Computed values

Experimentally, unstrained CeO2 (cubic fluorite, Fm-3m) has a highest zone-centre phonon of 462 cm⁻¹ (powder, Raman spectroscopy). Within PBEsol, ceria (CeO2) (+1.5% shear deformation between [001] and [110]) (remark: without LO-TO splitting) is found to have a highest zone-center phonon frequency of 435 cm⁻¹.
Within r2SCAN, Ca2STe [R3m] is found to have a volume of 37.2 Å³ per atom.
Within optB88-vdW, Ca2SiSe5 [Cm] is found to have a volume of 26.8 Å³ per atom.
PtMo [Pmma] (+1% uniaxial strain parallel to [001]) was studied in r2SCAN, where its calculated band gap equals 0.00 eV.
Within r2SCAN+SOC, Y3N2 [P-3m1] is found to have a density of states within about 0.2 eV of the Fermi level of 0.297 states/eV per atom.
GaMn2Ge [Fm-3m] was studied in LDA, where its density of states within about 0.2 eV of the Fermi level equals 1.335 states/eV per atom, its mean Fermi velocity equals 2.009 10⁵ m/s, its spin polarisation near the Fermi level equals -30.37 % and its largest spin moment on one atom equals 1.782 μB.
As2Ga2AlSb5 [R3m] was studied in LDA (remark: doubtful: it includes the strain energy of another functional's geometry), where its formation energy equals 0.15 eV per atom.
HfLi2Na2O4 [C2/m] was studied in PBEsol, where its lowest optical phonon at the zone centre (negative if imaginary) equals 135.5 cm⁻¹, its mean electronic relative permittivity equals 3.248 and its long-wavelength refractive index (mean over directions) equals 1.802.
Within rev-vdW-DF2, TaTlNa2Se4 [I-42m] is found to have a hole mass (harmonic mean over directions) of 0.687 m_e.
TiTaCuC [R3m] was studied in PET-MAD-S 1.6 (machine-learned potential), where its bulk modulus equals 160 GPa.
Within optB88-vdW, SnCdK2S4 [I-4] (under 0.5 GPa pressure) is found to have a volume of 28.3 Å³ per atom.
Measurements on CsN3 (I4/mcm) find a density of 3.5 g/cm³ (approximate). CsN3 [R-3m] was studied in HSE06, where its density equals 2.578 g/cm³, its mean distance to the nearest neighbour equals 1.688 Å, its lattice constant a equals 4.793 Å, its lattice constant c equals 16.99 Å and its mean distance from the Cs site to its 6 nearest neighbours equals 3.225 Å.
Bi2In2PdAg [F222] was studied in r2SCAN, where its density equals 10.10 g/cm³, its mean distance to the nearest neighbour equals 2.965 Å, its lattice constant a equals 5.798 Å, its lattice constant b equals 9.862 Å, its lattice constant c equals 9.913 Å and its mean distance from the Pd site to its 10 nearest neighbours equals 2.978 Å.
AlCo2Si [P4/mmm] was studied in SevenNet-0 (machine-learned potential), where its volume equals 11.2 Å³ per atom.
Zn3V [Fmmm] was studied in BLYP, where its density of states within about 0.4 eV of the Fermi level equals 0.675 states/eV per atom, its spin polarisation near the Fermi level equals 55.99 % and its largest spin moment on one atom equals 2.184 μB.
Rb4Li2BiSb [Amm2] (-3% uniaxial strain along [001]) was studied in HSE06, where its lattice constant a equals 6.681 Å, its lattice constant b equals 11.20 Å, its lattice constant c equals 8.588 Å, its density equals 3.548 g/cm³, its mean distance to the nearest neighbour equals 3.217 Å and its shortest distance from Sb to its first shell of neighbours equals 2.662 Å.